Ni7Si [Fm-3m], -2.4% [111] uniaxial strain by SOGGA => volume 10.2 Å3/atom
ZrCoSi [Pnma], -3% equibiaxial strain in (100) by r2SCAN+SOC => DOS within ~0.4 eV of EF 0.627 states/eV per atom
Hf6NO [P-3], +1% biaxial strain in the (0001) plane by DFT (r2SCAN) => volume 17.5 Å3/atom
KGaS2 [I-42d] by hybrid DFT (HSE06) => ΔEf -1.11 eV per atom
Na2UO4 [Pbam], [010]–[100] shear strain: +4.5% by DFT (PBEsol) (remark: doubtful) => electron effective mass m* 8.89 m_e
LiLa2RuO6 [C2/m], -1.2% equibiaxial strain in (001) by DFT (r2SCAN) => volume 11.9 Å3/atom; vs lab value: unstrained LiLa2RuO6 (P21/c): volume = 12.20 Å³/atom (diffraction)
Hf4TiMo [Amm2], at 8 GPa by hybrid DFT (HSE06) => DOS within ~0.2 eV of EF 0.739 states/eV per atom
BaPbBi2 [Cmcm] by DFT (PBEsol) => DOS within ~0.2 eV of EF 0.394 states/eV per atom
Ge8Bi2AsP3 [Pm] by HSEsol+SOC => DOS within ~0.4 eV of EF 0.301 states/eV per atom
AuInSn [C2/m] by DFT (PBEsol) => volume 24.1 Å3/atom
B1 AlN, -3% [110] uniaxial strain by HSE12 => electron effective mass m* 0.35 m_e
Ni2Cu7Sn3 [P3m1], external pressure of 10 GPa by MACE-MPA-0 (machine-learned potential) => volume 13.1 Å3/atom
Ga2Se2Te [I41md], -0.75% biaxial strain in the (001) plane by DFT (PBEsol) => calculated minimum direct energy gap 1.643 eV
hcp Li by HSE12s => C13 4.07 GPa, C33 30.43 GPa, C44 3.65 GPa, νH 0.314, polycrystalline P-wave velocity 6.110 km/s, polycrystalline transverse sound velocity 3.180 km/s; vs lab value: Li (bcc, Im-3m): Poisson's ratio = 0.36 (298 K), longitudinal speed of sound = 6030 m/s (293 K); Li (cubic, Im-3m): transverse speed of sound = 2.706 km/s (0 K)
C4H3F2N [Pbca], external pressure of 1 GPa by r2SCAN+D3(BJ) => calculated energy band gap 3.71 eV
HgBrI [Cmc2_1], external pressure of 4 GPa by r2SCAN+D3(BJ) => volume 29.2 Å3/atom
MnPt7 [Cmmm], -1.5% biaxial strain in the (001) plane by PBEsol+DMFT => calculated energy band gap 0.00 eV
LiAlS2 [R3m] by DFT (LDA) => hole eff. mass (directional harmonic avg.) 0.673 m_e
WCo2Ni [I4/mmm], external pressure of 5 GPa by DFT (PBEsol) => volume 11.2 Å3/atom
Hf2VGe2 [P4/mbm] by DFT (PBEsol) => C33 248.7 GPa, C44 128.1 GPa, νH 0.241, polycrystalline P-wave velocity 5.164 km/s, polycrystalline transverse sound velocity 3.018 km/s, θD from elastic constants 388.8 K
Cu2NiSn [P4/mmm], -1.5% uniaxial strain along [110] by DFT (r2SCAN) => volume 13.4 Å3/atom; vs lab value: unstrained Cu2NiSn (Fm-3m): volume = 13.26 Å³/atom (diffraction)
NaRbLa2O4 [P-6m2] by OFR2 => ΔEf -2.71 eV per atom
HfZr2N2 [Immm] by DFT (r2SCAN) => calculated energy band gap 0.00 eV
C10H10Br2N2Pd [C2/m] by r2SCAN+rVV10 => ΔEf -0.14 eV per atom